Calculated properties

Within DFT-r2SCAN, tetragonal PbHfSr$_2$O$_6$ (space group I4/m) (remark: doubtful: it includes the strain energy of another functional's geometry) is found to have an E$_{form}$ of -2.83 eV per atom.
Within DFT-PBEsol, monoclinic TaScO$_4$ (space group Pc) (+2% isotropic strain within the (010) plane) is found to have a strain energy of 6.395 meV/atom and a direction-averaged in-plane stress σ$_{ip}$ (positive for tension) of 4.860 GPa.
Within DFT-PBEsol, orthorhombic HfNbTi2O8 (space group Pmmm) is found to have an E$_{form}$ of -3.13 eV per atom.
monoclinic Pt$_7$TiSi$_5$Ge$_3$ (space group Pm) (+1.5% axial strain in the [100] direction) was studied in DFT-PBEsol, where its volume equals 15.5 Å³/atom.
tetragonal WNb$_2$HfN$_2$ (space group P4mm) was studied in LAK (remark: doubtful: it includes the strain energy of another functional's geometry), where its E$_{form}$ equals -0.58 eV per atom.
Within PBEsol+D3, tetragonal SnMgO$_2$ (space group P4mm) (at 6 GPa) is found to have an electron effective mass of 0.41 m0.
Within DFT-PBE, Si4GeSn3 (space group R3m) (-1.6% biaxial strain in the (0001) plane) is found to have a volume of 25.9 Å³/atom.
monoclinic Na$_2$CO$_3$ (space group C2/m) (-0.75% isotropic strain within the (001) plane) was studied in DFT-PBEsol, where its volume equals 11.4 Å³/atom. When unstrained Na2CO3 (C2/m) is measured, the volume is 11.52 Å³/atom (diffraction).
Within DFT-PBEsol, orthorhombic Bi$_2$NiFe (space group Cmmm) (+1.2% axial strain in the [100] direction) is found to have a magnetization M of 0.62 μ_B/atom.
Within PET-MAD-S 1.6 (machine-learned potential), MgZn3O4 (space group Amm2) (-2.4% biaxial strain in the (010) plane) is found to have a strain energy of 9.354 meV/atom and a direction-averaged in-plane stress σ$_{ip}$ (positive for tension) of -5.195 GPa.
tetragonal ordered Ba$_{0.5}$Ca$_{0.5}$RuO$_3$ (space group P4/mmm) (using the BaSrRu$_2$O$_6$ cell parameters) was studied in DFT-PBE, where its degree of spin polarisation around E$_F$ equals -7.36 %.
orthorhombic HgInO (space group Cmme) (at 9 GPa) was studied in WC (remark: doubtful), where its N(E) within ~0.4 eV of E$_F$ equals 0.341 states/eV per atom.
Within PET-OMat-S (machine-learned potential), YSc2InN4 (space group P2/m) (+4.5% shear strain between [100] and [010]) is found to have a strain energy of 9.425 meV/atom and a shearing stress (τ) of 5.299 GPa.
Sc2ZnSi (space group P4/mmm) (at 1.5 GPa) was studied in DFT (LDA), where its volume equals 16.7 Å³/atom.
Within DFT-PBEsol, tetragonal GaIn$_2$As$_3$ (space group I$\bar{4}$m2) (-3% isotropic strain within the (001) plane) is found to have a strain energy of 13.40 meV/atom and a direction-averaged in-plane stress σ$_{ip}$ (positive for tension) of -2.780 GPa.
tetragonal ordered Sn$_{0.25}$Si$_{0.25}$Ge$_{0.5}$ (space group I$\bar{4}$2d) was studied in BLYP, where its wavenumber of the lowest-lying optical phonon at the Brillouin zone centre (negative if imaginary) equals 70.73 1/cm.
Within PET-OMat-S (machine-learned potential), NaCl-type BaTe (+1.2% axial strain in the [001] direction) is found to have a strain energy of 1.180 meV/atom and a σ (uniaxial, tension positive) of 0.692 GPa.
Within DFT-PBEsol, body-centered cubic Mo is found to have a stiffness matrix element C44 of 106.3 GPa, a ν$_{VRH}$ of 0.305, a longitudinal acoustic velocity (polycrystalline average) of 6.559 km s⁻¹, a transverse sound velocity v$_t$ of the polycrystalline aggregate of 3.472 km s⁻¹ and a Debye temperature (elastic) of 465.3 K. Experimentally, it has a C44 of 110 GPa (single crystal, 293 K, ultrasonic), a Poisson's ratio of 0.32 (isotropic), a longitudinal speed of sound of 6.29 km/s (293 K), a transverse speed of sound of 3500 m/s (polycrystal) and a Debye temperature of 380 K (bcc, mean value).
trigonal TaSi$_7$C$_8$ (space group P3m1) was studied in GFN1-xTB (tight binding), where its N(E) within ~0.4 eV of E$_F$ equals 0.153 states/eV per atom.
Within SevenNet-0 (machine-learned potential), h-MgO (space group P63/mmc) (at 8 GPa) is found to have a wavenumber of the lowest-lying optical phonon at the Brillouin zone centre (negative if imaginary) of 278.9 1/cm.
Within DFT-PBE, monoclinic PdFeB (space group Cm) is found to have a mean Pd-site bond distance (CN = 15) of 2.655 Å.
orthorhombic Ni$_2$CoFeB$_4$ (space group Pmm2) (Pmm2 configuration, 20% heteroatomic pairs) was studied in DFT-PBE, where its N(E) within ~0.4 eV of E$_F$ equals 0.473 states/eV per atom, its degree of spin polarisation around E$_F$ equals -5.49 %, its largest local magnetic moment (spin contribution) equals 1.227 Bohr magnetons and its energy per atom referenced to the Pmm2-ordered phase with 60% unlike pairs equals 3.988 meV/atom.
Within DFT-PBE, cubic Co$_2$MgO$_4$ (space group Fd$\bar{3}$m) (initial space group Fd-3m) is found to have a volume of 9.7 Å³/atom.
B2 AgMg (space group Pm$\bar{3}$m) was studied in DFT-PBEsol, where its N(E) within ~0.2 eV of E$_F$ equals 0.285 states/eV per atom and its Fermi-surface average of v$_F$ equals 12.86 10⁵ m/s.
trigonal HfWCr$_2$N$_4$ (space group P3m1) was studied in DFT-PBE (remark: doubtful), where its N(E) within ~0.4 eV of E$_F$ equals 0.531 states/eV per atom.
rhombohedral NbLi$_3$Te$_3$S (space group R3m) was studied in PBEsol+SOC, where its harmonic mean of the directional hole effective masses equals 0.919 m0.
KScBr4 (space group Cmmm) (+4.5% shear strain between [001] and [100]) was studied in SevenNet-0 (machine-learned potential), where its strain energy equals 2.953 meV/atom and its shearing stress (τ) equals 0.565 GPa.
Within PET-OMat-S (machine-learned potential), rhombohedral CSi$_7$ (space group R3) is found to have a volume of 15.9 Å³/atom.
Within DFT-PBEsol, orthorhombic MoPdS$_4$ (space group Imma) is found to have a N(E) within ~0.4 eV of E$_F$ of 0.594 states/eV per atom.
Within DFT-PBE, rock-salt CsBr (space group Fm-3m) (remark: without LO-TO splitting) is found to have a highest-frequency Γ mode without LO–TO splitting of 64 1/cm. As measured, CsBr (Pm-3m) has a highest zone-centre phonon of 76.39 cm⁻¹ (measured phonon dispersion).
CuGaW2O8 (space group P2) was studied in DFT-r2SCAN (remark: doubtful), where its harmonic mean of the directional hole effective masses equals 3.350 m0.
Within PET-OMat-S+D3(BJ) (machine-learned potential), rhombohedral Hf$_3$Si$_3$N$_8$ (space group R$\bar{3}$m) is found to have a stiffness matrix element C44 of 63.15 GPa, a ν$_{VRH}$ of 0.347, a longitudinal acoustic velocity (polycrystalline average) of 6.452 km s⁻¹, a transverse sound velocity v$_t$ of the polycrystalline aggregate of 3.120 km s⁻¹ and a Debye temperature (elastic) of 473.5 K.